Computed values

formula, symmetry, case, functional, remark, result, measured
chalcopyrite-type zinc silicon diphosphide, -, at 10 GPa, r2SCAN meta-GGA, -, lattice constant a 5.219 Å; lattice constant c 10.17 Å; density 3.725 g/cm³; mean distance to the nearest neighbour 2.221 Å; shortest distance from Zn to its first shell of neighbours 2.284 Å; longest distance from Zn to its first shell of neighbours 2.284 Å, "ZnSiP2 (I-42d) at ambient pressure: a = 5.4, c = 10.44 Å, density = 3.39 g/cm³ (X-ray)"
Ga4PAs2N, "Amm2, No. 38", -, HSE06 hybrid DFT, doubtful: it includes the strain energy of another functional's geometry, energy of formation -0.26 eV/atom, -
GaAl4P5, "I-4, No. 82", -, BEEF-vdW, -, energy of formation -0.61 eV/atom, -
HfTiSi, "P4/nmm, No. 129", -, DFT (PBEsol), without LO-TO splitting, top optical phonon 366 cm-1, -
TaHf2Mo3Al2, "C2, No. 5", on the lattice of TaNb2Mo3Al2, HSE06 hybrid DFT, -, computed band gap 0.00 eV, -
RuCo2Al3, "P4/mmm, No. 123", -, r2SCAN meta-GGA, -, volume 12.0 Å³/atom, -
InSn, P4/mmm, -, AM05, doubtful: it includes the strain energy of another functional's geometry, energy of formation 0.02 eV/atom, -
L12-ordered Fe3Pt, -, -3% biaxial strain in the (111) plane, MACE-MPA-0 (machine-learned potential), without LO-TO splitting, top optical phonon 247 cm-1, -
Zr2FeRh, "P4/mmm, No. 123", -, AM05, -, net moment 0.18 μB/atom, -
SrZn3In, "I4mm, No. 107", -, SevenNet-l3i5 (machine-learned potential), -, elastic constant C11 56.43 GPa; elastic constant C12 27.09 GPa; elastic constant C13 40.08 GPa; elastic constant C33 56.02 GPa; elastic constant C44 -46.81 GPa, -
In3NP2, "P3m1, No. 156", -, HSE06 hybrid DFT, -, computed band gap 0.00 eV, -
CSi3, P-6m2, +1.5% biaxial strain in the (0001) plane, GFN1-xTB (tight binding), without LO-TO splitting, top optical phonon 673 cm-1, -
AsSeCl, C2/m, at 1 GPa, DD-PBE0, -, computed smallest direct gap 1.896 eV, -
Ba4Si3O10, "I4/mmm, No. 139", -, r2SCAN meta-GGA, doubtful, hole mass (harmonic mean over directions) 1.448 m_e, -
RuCo2Ni2, "C2/m, No. 12", -, HSEsol, -, density of states within about 0.4 eV of the Fermi level 0.516 states/eV per atom; spin polarisation near the Fermi level -47.80 %; largest spin moment on one atom 2.111 μB, -
Zr5VN6, "P-3m1, No. 164", -, PET-OMAD-S (machine-learned potential), not the ground state, lowest optical phonon at the zone centre (negative if imaginary) 96.34 cm⁻¹, -
xenotime YPO4, I41/amd, -, r2SCAN meta-GGA, -, lowest optical phonon at the zone centre (negative if imaginary) 116.3 cm⁻¹; mean lattice thermal conductivity at 300 K 17.16 W/(m K); lattice thermal conductivity across the c axis at 300 K 14.71 W/(m K); lattice thermal conductivity along the c axis at 300 K 22.06 W/(m K); mean lattice thermal conductivity at 300 K with a single isotope of each element 17.19 W/(m K), "thermal conductivity = 12.02 W/(m K) (polycrystal, 98% dense, 293 K, from thermal diffusivity and specific heat)"
Cs4Sr4AsPBi2, "I4mm, No. 107", -, MACE-MPA-0+D3(BJ) (machine-learned potential), -, energy of formation -0.74 eV/atom, -
CuS, P63mc, +2.4% biaxial strain in the (0001) plane, r2SCAN meta-GGA, -, strain normal to the (0001) plane -2.401 %, -
LaCu2BiO2Se2, P4mm, -, HSE06 hybrid DFT, -, lowest optical phonon at the zone centre (negative if imaginary) 40.18 cm⁻¹, -
PdNi2Al, "P4/mmm, No. 123", -, EAM (force field), -, shear modulus (Hill average) 35.75 GPa; Young's modulus (Hill average) 95.86 GPa; elastic constant C11 128.3 GPa; elastic constant C12 78.65 GPa; elastic constant C13 91.19 GPa; elastic constant C33 124.5 GPa, -
Ba2CdBi2, "Cmc21, No. 36", -, MACE-MPA-0 (machine-learned potential), -, volume 41.0 Å³/atom, -
CsCl-type MnRh, -, -, r2SCAN meta-GGA, -, energy of formation -0.44 eV/atom, -
HgMg3S4, "R3m, No. 160", -, r2SCAN meta-GGA, -, hole mass (harmonic mean over directions) 0.503 m_e, -
CaAgO2, C2/m, -, BEEF-vdW, -, bulk modulus 87 GPa, -
Al2SnGeSe3S, "Cm, No. 8", -, DFT-LDA, -, bulk modulus 46 GPa, -
WV3C4, Amm2, -, PET-OMAD-S (machine-learned potential), -, shear modulus (Hill average) 51.23 GPa; Young's modulus (Hill average) 142.7 GPa; Poisson's ratio (Hill average) 0.392; longitudinal speed of sound in a polycrystal 6.460 km/s; transverse speed of sound in a polycrystal 2.719 km/s; elastic Debye temperature 405.3 K, -
Sr3TiAl2O9, P-3m1, -1% biaxial strain in the (0001) plane, r2SCAN meta-GGA, -, "density of states within about 0.4 eV of the Fermi level 0.541 states/eV per atom; energy relative to the unstrained cell 2.522 meV/atom; mean in-plane stress, positive in tension -3.696 GPa", -
Na2Mg2SbAs, "P4mm, No. 99", 1 + 1 superlattice, DFT (PBEsol), -, energy of formation -0.55 eV/atom, -
Zr2Co2Ag, "Immm, No. 71", on the lattice of Zr2Co2Cu, PET-OMat-S (machine-learned potential), -, lowest optical phonon at the zone centre (negative if imaginary) 117.7 cm⁻¹, -
HgCPN, "P21/m, No. 11", -, HSE06 hybrid DFT, doubtful: it includes the strain energy of another functional's geometry, energy of formation 0.32 eV/atom, -
TiZrVSe6, "R3, No. 146", -, r2SCAN meta-GGA, -, density of states within about 0.2 eV of the Fermi level 0.377 states/eV per atom; spin polarisation near the Fermi level 69.35 %; largest spin moment on one atom 1.431 μB, -